First-principles data

Task: estimate the WC result for ZrHfCr₂N₄ (P2/m).
Answer: magnetization M 0.5 μB/atom

Q: What does PBE give for AlScN₂ (R3̄m)?
A: The a-axis length is 3.057 Å, the c-axis lattice parameter is 14.81 Å, the crystallographic density D_x is 4.154 g/cm3, the average nearest-neighbor distance is 2.128 Å and the shortest Al nearest-neighbor distance is 2.101 Å.

Q: What does PET-OMat-S (machine-learned potential) give for Mo₂TaC₃ (P6̄m2)?
A: The average volume per atom is 11 Å^3/atom.

Task: estimate the r²SCAN result for Nb2CN (P4/mmm) (+1% biaxial strain in the (001) plane).
Answer: average volume per atom 11 Å^3/atom

Task: estimate the GW (G0W0 from PBEsol) result for cubic AlLaO₃ (Pm3̄m) (+2% biaxial strain in the (111) plane).
Answer: calculated energy band gap 4.7 eV
When unstrained AlLaO3 (perovskite, R-3c) is measured, the band gap is 5.6 eV.

Q: What does r²SCAN give for MoTi4V2N7 (R3m) (remark: doubtful: it includes the strain energy of another functional's geometry)?
A: The E_f is -1.5 eV/atom.

Q: What does PBE give for FeCu (P6̄m2) (-1% biaxial strain in the (10-10) plane)?
A: The magnetization M is 1.2 μB/atom.
In experiments on unstrained FeCu (alloy, Fm-3m), the saturation moment per atom is 1.162 μB (0 K, saturation magnetization).

Q: What does r²SCAN give for rock-salt YN (Fm-3m)?
A: The isotropic shear modulus μ (Hill approximation) is 128.4 GPa, the Young's modulus (Voigt–Reuss–Hill average) is 307.8 GPa, the stiffness matrix element C11 is 335.6 GPa, the stiffness matrix element C12 is 87.23 GPa and the stiffness matrix element C44 is 131.3 GPa.

Task: estimate the PET-OMat-S (machine-learned potential) result for CrTiN₂ (P3̄m1) (+1% biaxial strain in the (0001) plane, other dimensions held).
Answer: strain energy 3.054 meV per atom and average of the two in-plane principal stresses (tension taken as positive) 5.217 GPa

Q: What does non-SCC DFTB (tight binding) give for beta-Si₃N₄?
A: The stiffness matrix element C44 is 87.17 GPa, the Poisson's ratio (Hill) is 0.348, the Vickers hardness predicted by an empirical model is 16.05 GPa, the polycrystalline P-wave velocity is 11.99 km s⁻¹, the isotropic aggregate V_S is 5.781 km s⁻¹ and the θ_D^el is 884.5 K.
In experiments on Si3N4 (P63/m), the C44 is 124 GPa (β, whiskers), the Poisson's ratio is 0.25 (ceramic, gas-pressure sintered, 95-99% dense), the Knoop hardness is 17.2 GPa (ceramic, hot-pressed, 100 g load) and the longitudinal speed of sound is 10600 m/s (β, ceramic, sintered, acicular grains in fine-grained matrix). In experiments on Si3N4 (phase not stated), the transverse speed of sound is 6.25 km/s (approximate) and the Debye temperature is 1150 K.

Q: What does PBEsol give for AgIn5Te8 (C2)?
A: The average volume per atom is 34 Å^3/atom.

Task: estimate the SevenNet-0 (machine-learned potential) result for AlGaNP (P6̄m2).
Answer: lowest optical phonon frequency at Γ (imaginary shown as negative) -324.3 cm^-1